Simulation summary

When a trigonal ordered Mg0.5Zn0.5Te(11-20) slab [P3m1] (thickness t = 11.0 Å) is calculated with PBEsol+D3(BJ), the VBM depth below vacuum is 5.5 eV.
We ran PBEsol+D3 on rhombohedral InAlO3 [R32] and found that its calculated maximum gap around the Fermi energy is 2.198 eV and its calculated energy gap between occupied and unoccupied states is 2.198 eV.
We ran LDA on P(S) in molybdenite (MoS2) [P6_3/mmc] (+1% biaxial strain in the (0001) plane, 1/16 doping) and found that its calculated maximum gap around the Fermi energy is 0.347 eV and its calculated energy gap between occupied and unoccupied states is 0.000 eV.
We ran SevenNet-0 (machine-learned potential) on orthorhombic Ce2Ni5Cu5 [Amm2] and found that its bulk modulus B is 129 GPa.
When a rhombohedral ordered Hf0.5Ti0.5C(10-10) slab [R-3m] (thickness t = 4.6 Å) is calculated with PBE, the surface formation energy is 4.0 J m-2.
When Pb4TeSSe2 [I4/mmm] is calculated with LAK, the volume per atom is 32 Å^3/atom.
We ran LDA on a nanosheet of massicot (PbO) (3 layers thick) and found that its VBM depth below vacuum is 5.0 eV.
We ran PBEsol on a (11-20) thin film of MoB2 (≈11-Å-thick layer) and found that its E_vac − EF is 5.3 eV.
When rhombohedral InS [R3m] is calculated with LDA, the calculated bandgap energy is 0.5 eV. Measurements on InS (orthorhombic, Pnnm) find a band gap of 1.9 eV.
We ran r2SCAN on neutral V(Sc) (site 3 of 3) in trigonal Sc5GaN6 [P-3m1] (48-atom supercell) and found that its mean radial shift ⟨Δr⟩ of the defect's first neighbours (negative if inward) is 0.119 Å and its max. displacement of host atoms is 0.120 Å.
When rhombohedral Cd4SSeTe2 [R3m] is calculated with HSE06, the calculated smallest valence-to-conduction band gap at the same k-point is 0.911 eV.
We ran LDA on neutral Ni(Sn) (site 1 of 2) in rhombohedral HfZrNi2Sn2 [R3m] (24-atom supercell) and found that its mean radial shift ⟨Δr⟩ of the defect's first neighbours (negative if inward) is -0.014 Å and its max. displacement of host atoms is 0.056 Å.
When cubic ordered Mg0.25Zn0.75O [P-43m] is calculated with PBEsol, the calculated bandgap energy is 1.3 eV. When Mg0.25Zn0.75O (alloy, P63mc) is measured, the band gap is 3.83 eV (film, optical absorption).
We ran PBEsol on the (11-20) surface of CoAg [P-6m2] (5.3 Å film) and found that its ⟨dNN⟩ is 2.401 Å, its extent of the slab's atomic coordinates along the surface normal is 4.256 Å and its shortest interatomic contact is 2.189 Å.
When a nanosheet of monoclinic W2MoS6 [Cm] (layer number N = 1) is calculated with optB88-vdW, the calculated smallest valence-to-conduction band gap at the same k-point is 1.858 eV.
We ran LAK on HfZrN2 [C2/m] (remark: doubtful: it includes the strain energy of another functional's geometry) and found that its ΔEf is -1.8 eV atom⁻¹.